Simulation summary

LDA run on CaTe (Pm-3m), at 1.5 GPa finished: theoretical band gap = 0.00 eV [lab value: CaTe (Fm-3m) at ambient pressure: optical gap 4.1 eV]
HSE06+D3(BJ) run on C14H12O8S4 (#2), -1% [001] uniaxial strain finished: theoretical band gap = 1.62 eV
HSE06 run on CsUTiTe5 (#51), (001)-plane biaxial strain: +0.8% finished: theoretical band gap = 0.00 eV
PBEsol run on α-NiMoO4, (001)-plane biaxial strain: +0.8% finished: theoretical band gap = 0.98 eV [lab value: unstrained NiMoO4 (C2/m): band gap 2.0 eV]
LDA run on Zr3AlS (#63) finished: theoretical band gap = 0.00 eV
r²SCAN run on Nb2Fe3Ni4 (#12) finished: theoretical band gap = 0.00 eV
r2SCAN+rVV10 run on Pd9SnPb2 (#164) finished: theoretical band gap = 0.00 eV
HSE06 run on Si7C5Ge2 (#160) finished: theoretical band gap = 0.00 eV
r²SCAN run on PdPt3Si4 (P-1), -3% uniaxial strain along [100] finished: theoretical band gap = 0.00 eV
HSE06 run on LaY2In3Se6 (C2/m), C2/m order with 56% unlike pairs finished: theoretical band gap = 1.45 eV
HSE06 run on CaCu2Sn2 (I4/mmm) finished: theoretical band gap = 0.00 eV
SCAN0 run on CH4N2Te (#14) finished: theoretical band gap = 5.03 eV
HSE06 run on Y2CrTeO8 (#65) finished: theoretical band gap = 2.17 eV
r2SCAN50 run on Cd4Mg3ZnS2Te6 (#8), strained +4.5% in shear between [010] and [100] finished: theoretical band gap = 3.94 eV
DD-RSH-CAM run on As2SO2 (#1), P1 site ordering, fraction of unlike pairs = 67% finished: theoretical band gap = 4.82 eV
HSEsol run on V2MoGe2 (#127), (110)-plane biaxial strain: +2% finished: theoretical band gap = 0.00 eV